At the ensemble Monte Carlo (on r²SCAN's valleys corrected by HSE06) level, ZnBeS$_{2}$ (space group Pmm2) (bands: hse06, direction: fastest, kelvin: 300, field: 100, length: 50) shows a peak drift velocity v$_{p}$ of electrons of 1.61 10⁷ cm/s, a field E at which electron v$_{d}$ reaches 90% of v$_{max}$ of 140 kV/cm, a drop in electron drift velocity from its peak to its value at twice the peak field of 17 %, an electron v$_{d}$ (100 kV/cm) of 1.26 10⁷ cm/s, an ensemble-averaged electron energy at a field strength of 100 kV/cm of 0.083 eV and an average electron transit velocity for the first 50 nm traveled in a 100 kV/cm field of 1.20 10⁷ cm/s.
At the DFT-r2SCAN level, phosphorus oxynitride (space group Cc) (temperature: 300) shows a largest principal value of the r2SCAN BTE lattice thermal conductivity tensor at 300 K of 54.86 W/(m K), an isotope-pure κ$_{ph}$ at T = 300 K, averaged over directions (BTE, r2SCAN) of 52.17 W/(m K), a τ$_{4ph}$⁻¹/τ$_{tot}$⁻¹ for heat-carrying modes (r2SCAN-BTE, T = 300 K) of 9.0 %, a phonon mean-free-path at a normalised accumulated thermal conductivity of 0.5 at 300 K (Peierls–Boltzmann equation, r²SCAN) of 49.9 nm, a lattice contribution to the thermal conductivity along a at 300 K (Boltzmann transport, r2SCAN functional) of 52.70 W/(m K) and a κ$_{ph}$(300 K) parallel to b from the Peierls–Boltzmann equation at the r²SCAN level of 52.88 W/(m K).
According to r²SCAN+rVV10, a BeThN$_{2}$(01-12) slab (space group R-3m) has an ionisation energy of 4.07 eV.
At the phonons at Γ and the response to a field (r²SCAN+rVV10) level, Cs$_{2}$Pd$_{3}$PtSe$_{6}$ (space group R-3m) (temperature: 300, carriers: electrons, doping: 19) shows a static dielectric constant ε$_{s}$ (AMSET input) of 10.7 and an effective polar-mode energy E$_{po}$ of 10 meV.
According to DFT-r2SCAN, BiTeF (space group R-3m) has a rigidity modulus of 17 GPa and an elastic modulus of 47 GPa.
According to DFT-r2SCAN, PdCd (space group P4/mmm) has a net magnetization of 0.00 μ_B/atom.
According to DFT-r2SCAN, PbTi2SnW2O12 (space group Pc) has a formation energy from the elements of -2.46 eV per atom.
At the r²SCAN+U level, FeRh15O24 (space group P1) shows a largest local moment of 3.89 μ_B, a saturation magnetisation μ_0M_s of 0.00 T and an energy by which FM order is favored over the best competing order of -5 meV per magnetic atom.
According to r²SCAN+rVV10, ordered Rb$_{0.5}$Na$_{0.5}$AlTe$_{2}$ (space group P4/mcc) has a rigidity modulus of 15 GPa and an elastic modulus of 37 GPa.
At the r²SCAN+U level, BaCu$_{2}$O$_{4}$ (space group Cmmm) shows a volume per atom of 15.9 Å3/atom.
At the r²SCAN+rVV10 level, Sb$_{2}$TeSe$_{2}$ (space group R3m) shows a volume per atom of 29.0 Å3/atom. In experiments on it, the volume is 28.79 Å³/atom (diffraction).
At the LDA against the same mixture relaxed again level, Al$_{4}$Si$_{3}$O$_{12}$ (space group I-42d) (compare: mixture) shows a LDA decomposition energy (compound minus competing-phase mixture) of 10 meV atom⁻¹.
According to DFT-HSE06, SnGeSi4 (space group R-3m) (temperature: 300) (remark: k-mesh untested) has a lattice contribution to the thermal conductivity at 300 K, maximum over all directions (Boltzmann transport, HSE06) of 49.35 W/(m K), an average lattice thermal conductivity without isotope scattering at 300 K from the Boltzmann transport equation using HSE06 of 41.96 W/(m K), a κ$_{ph}$(300 K) along a from HSE06 Boltzmann transport calculations of 49.35 W/(m K), a κ$_{L}$ along b at 300 K (BTE, HSE06) of 49.35 W/(m K) and a κ$_{L}$,c (300 K, BTE, HSE06) of 15.64 W/(m K).
According to DFT-HSE06, HgGaAlSiAs$_{4}$ (space group P222) has a formation energy from the elements of -0.24 eV per atom.
According to DFT-r2SCAN, the (100) surface of CuAsTeSe (space group P21/c) has an ionisation energy of 4.82 eV.
According to DFT-HSE06, CaYTa$_{2}$O$_{3}$N$_{3}$ (space group R3) (remark: without LO-TO splitting) has a highest phonon wavenumber at q = 0 (without LO–TO splitting) of 987 cm-1.